First-principles data

Compound	Symmetry	System	Method	Remark	Volume per atom [Å^3/atom]	expt.
monoclinic In2 Mg5	C2/m	under biaxial strain of +1% in the (100) plane	PET-MAD-S 1.6 (machine-learned potential)	doubtful	23	-
Ga4P3As	Amm2	-	MACE-MPA-0+D3(BJ) (machine-learned potential)	-	21	-
orthorhombic C1 N3 Nb2 V2	Imm2	-	r2SCAN+rVV10	-	10	-
cubic perovskite PbGeO3	-	-	MACE-MPA-0 (machine-learned potential)	-	12	PbGeO3 (R-3): volume = 17.08 Å³/atom (293 K, diffraction)
orthorhombic Co1 Fe3 Mn4 Pt4	Pmm2	-	DFT (PBE)	-	14	-
orthorhombic C2 Ge2 Pb1 Zr3	Cmm2	-	PET-MAD-S 1.6 (machine-learned potential)	-	22	-
hexagonal Li3P	P63/mmc	-	DFT (PBE)	-	15	volume = 14.63 Å³/atom (167 K, diffraction)
tetragonal Ge1 O4 Si1	I-4	-	MACE-MPA-0 (machine-learned potential)	-	16	-
HfTi3Si4	Pm	-4.5% uniaxial strain along [100]	DFT (PBEsol)	-	15	-
γ-CuBr	F-43m	[111] axis strained uniaxially by +1%	optB86b-vdW	-	23	unstrained CuBr (F-43m): volume = 23.03 Å³/atom (diffraction)
LuS	P63mc	-	r2SCAN+D3(BJ)	-	25	LuS (Fm-3m): volume = 18.85 Å³/atom (diffraction)
B20 CoGe	-	6 GPa	WC	-	12	-
tetragonal Hf1 O4 W1	P4/mmm	-	AM05	-	10	-
monoclinic Hf1 O8 Si1 Ti1 Zr1	P2	under biaxial strain of +2% in the (100) plane	DFT-LDA	-	12	-
cubic Fe	Fm-3m	-	MEAM (force field)	-	12	volume = 11.58 Å³/atom (diffraction)
In3GaSe4	Cm	+2.4% uniaxial strain along [010]	r2SCAN+D3(BJ)-ATM	-	29	-
hexagonal La1 Pt2 Zn1	P63/mmc	-	MACE-MPA-0 (machine-learned potential)	-	19	-
L12 Pd3Au	Pm-3m	under biaxial strain of +2% in the (110) plane	DFT (PBE)	-	16	-
monoclinic Pb7 S1 Se3 Te3	Cm	-	DFT (r2SCAN)	-	31	-
hexagonal Si1 Sn1	P63mc	-	DFT (PBE)	-	28	-
rhombohedral Al1 O3 Sc1	R3m	-	DFT (PBEsol)	-	10	Al1 O3 Sc1 (Pnma): volume = 9.30 Å³/atom (diffraction)
rhombohedral Hf2 In1 Li1 O6	R3	[0001] axis strained uniaxially by +2%	DFT (PBEsol)	-	12	-
hexagonal Rh1 Ti1	P-6m2	-	PET-MAD-S 1.6 (machine-learned potential)	-	15	Rh1 Ti1 (P4/mmm): volume = 14.95 Å³/atom (diffraction)
hexagonal Hf1 Mo1 N2	P-6m2	3 GPa	MACE-MPA-0 (machine-learned potential)	-	11	-